First-principles data

compound & space group & system & experiment & method & remark & result \\
\hline
Ga3AlN4 & P-43m & +1% biaxial strain in the (001) plane & - & GFN1-xTB (tight binding) & - & cell volume per atom 12.9 Å³ per atom \\
C14 ScFe2 & P63/mmc & -3% biaxial strain in the (10-10) plane & unstrained ScFe2 (P63/mmc): net moment = 0.967 μB/atom (at 4.2 K, by magnetometry) & DFT-PBE & - & total magnetic moment per atom 0.77 Bohr magnetons per atom \\
InGaAl2P4 & R3m & -3% biaxial strain in the (0001) plane & - & DFT-PBE & - & energy relative to the unstrained structure 21.87 meV per atom; half-trace of the in-plane stress tensor (compression negative) -5.444 GPa \\
carbon & - & 2D form, biaxially strained in plane by -1% & - & DFT (LDA) & - & energy relative to the unstrained structure 7.140 meV per atom; mean in-plane 2D stress (positive = tensile) -4.517 N/m \\
Hf2Ti2NbN5 & R3m & - & - & SevenNet-0 (machine-learned potential) & - & enthalpy of formation -1.61 eV per atom \\
WIrO4 & Cmmm & -2.4% uniaxial strain along [010] & - & PW91 & - & near-Fermi-level density of states (DOS, window half-width ≈ 0.2 eV) 0.313 states/eV per atom; energy relative to the unstrained structure 8.096 meV per atom; σ (uniaxial, tension positive) -9.342 GPa \\
L12 Pd$_3$Fe & Pm-3m, No. 221 & - & ordered moment = 2.73 μB (AuCu3 type, for Fe, literature value, atomic order possibly incomplete) & LDA (VWN) & - & near-Fermi-level density of states (DOS, window half-width ≈ 0.2 eV) 1.000 states/eV per atom; Fermi-surface average of v$_F$ 2.769 10⁵ m/s; spin polarisation in the vicinity of the Fermi level -47.70 %; largest atomic spin magnetic moment 3.251 Bohr magnetons \\
c-boron nitride & - & -1% equibiaxial strain in (001) & unstrained BN (F-43m): volume = 5.91 Å³/atom (diffraction) & PBE+D4 & - & cell volume per atom 5.8 Å³ per atom \\
rhombohedral ordered Hf$_{0.6}$Zr$_{0.4}$C & R-3m, No. 166 & uniaxial [0001] strain of +2%, laterally clamped & - & SCAN & - & near-Fermi-level density of states (DOS, window half-width ≈ 0.2 eV) 0.130 states/eV per atom \\
monoclinic ordered In$_{0.5}$Ga$_{0.5}$P & Cm, No. 8 & ε_[100] = -0.75%, uniaxial & - & GFN1-xTB (tight binding) & - & cell volume per atom 24.0 Å³ per atom \\
monoclinic Li$_2$SnMn$_3$O$_8$ & Cc, No. 9 & - & - & DFT-r2SCAN & - & largest atomic spin magnetic moment 3.710 Bohr magnetons \\
In2GaAlO6 & P-6m2 & -2.25% biaxial strain in the (0001) plane & - & HSE06@PBE & - & computed energy band gap 3.71 eV \\
tetragonal Ca$_2$ZnN$_2$ & I4/mmm, No. 139 & (001) in-plane biaxial strain of +2.4%, no out-of-plane cell relaxation & - & DFT-PBEsol & - & conduction-band effective mass 1.30 m_e \\
Ge5Si11 & Pm & +1% biaxial strain in the (010) plane & - & GFN1-xTB (tight binding) & - & energy relative to the unstrained structure 2.254 meV per atom; half-trace of the in-plane stress tensor (compression negative) 1.567 GPa \\
rhombohedral ordered KCl$_{0.5}$Br$_{0.5}$ & R-3m, No. 166 & +0.75% equibiaxial strain in (0001) & - & DFT-PBE & without LO-TO splitting & top zone-centre optical mode 142 cm⁻¹ \\
trigonal C$_3$Si$_5$ & P3m1, No. 156 & - & - & DFT-PBEsol & - & cell volume per atom 12.4 Å³ per atom \\
orthorhombic Ta$_6$HfC$_7$ & Immm, No. 71 & - & - & DFT-PBEsol & - & cell volume per atom 11.1 Å³ per atom \\
tetragonal ZrNbO$_4$ & P-4m2, No. 115 & - & - & DFT (LDA) & - & near-Fermi-level density of states (DOS, window half-width ≈ 0.2 eV) 0.637 states/eV per atom; VRH shear modulus G 86.63 GPa; E$_{VRH}$ 230.3 GPa; second-order elastic constant C$_{11}$ 440.1 GPa; second-order elastic constant C$_{12}$ 234.2 GPa; second-order elastic constant C$_{13}$ 92.55 GPa \\
rock-salt barium sulphide & - & uniaxial [001] strain of +2%, laterally clamped & unstrained BaS (rock-salt, Fm-3m): electronic permittivity = 4.5 & DFT-PBE & - & lowest ω$_{opt}$(Γ) (< 0 if imaginary) 111.8 cm⁻¹; average electronic part of the relative permittivity 4.762 \\
rhodium dioxide & - & 2D form, biaxially strained in plane by -2% & - & DFT-PBEsol & - & near-Fermi-level density of states (DOS, window half-width ≈ 0.2 eV) 0.962 states/eV per atom; energy relative to the unstrained structure 14.18 meV per atom; mean in-plane 2D stress (positive = tensile) -4.194 N/m \\
orthorhombic lanthanum dititanate & Cmc2$_1$, No. 36 & uniaxial [010] strain of -3.6%, laterally clamped & - & WC & - & conduction-band effective mass 1.24 m_e \\
L12 Fe$_3$Ni & - & - & - & r2SCAN+rVV10 & - & total magnetic moment per atom 2.13 Bohr magnetons per atom \\
ScCu2InO4 & P-3m1 & +2% biaxial strain in the (0001) plane, other dimensions held & - & DFT-HSE06 & - & computed energy band gap 2.00 eV \\
monoclinic In$_3$SbSe$_3$Te$_3$ & Pm, No. 6 & in the Bi$_3$SbSe$_3$Te$_3$ lattice & - & PBE+D3(BJ) & - & computed energy band gap 0.00 eV \\
TiMn2P12 & C2/c & - & - & DFT-PBE & - & largest atomic spin magnetic moment 0.260 Bohr magnetons \\
monoclinic PbLa$_2$ZrO$_6$ & P2$_1$/c, No. 14 & - & - & SevenNet-0+D3(BJ) (machine-learned potential) & - & lowest ω$_{opt}$(Γ) (< 0 if imaginary) -51.77 cm⁻¹ \\
monoclinic Al$_6$P$_5$As & Cm, No. 8 & - & - & DFT-PBE & - & enthalpy of formation -0.33 eV per atom \\
ZrSn3S8 & R-3m & -3% uniaxial strain along [0001], other dimensions held & - & RPBE & - & directionally averaged hole effective mass (harmonic mean) 0.447 m_e; energy relative to the unstrained structure 5.492 meV per atom; σ (uniaxial, tension positive) -2.352 GPa \\
trigonal HfSSe & P3m1, No. 156 & strained +1.2% in shear between [11-20] and [1-100] & - & PBE+D3(BJ) & doubtful: the gap is so narrow that the bands may be crossed or inverted & computed energy band gap 0.12 eV \\
orthorhombic HfVN$_2$ & Pmma, No. 51 & Pmm2-ordered, unlike-pair fraction 67% & - & DFT-PBE & - & near-Fermi-level density of states (DOS, window half-width ≈ 0.4 eV) 0.526 states/eV per atom; spin polarisation in the vicinity of the Fermi level 4.58 %; largest atomic spin magnetic moment 0.522 Bohr magnetons; energy relative to the P-6m2 ordering -35.73 meV per atom \\
trigonal HfZrSSe$_3$ & P3m1, No. 156 & - & - & PBE+D3(BJ) & - & second-order elastic constant C$_{33}$ 47.16 GPa; second-order elastic constant C$_{44}$ 14.10 GPa; Poisson's ratio (Voigt–Reuss–Hill average) 0.209 \\
cubic Ba$_2$TiSnO$_6$ & Fm-3m, No. 225 & -0.8% equibiaxial strain in (001) & - & DFT-PBEsol & without LO-TO splitting & top zone-centre optical mode 766 cm⁻¹ \\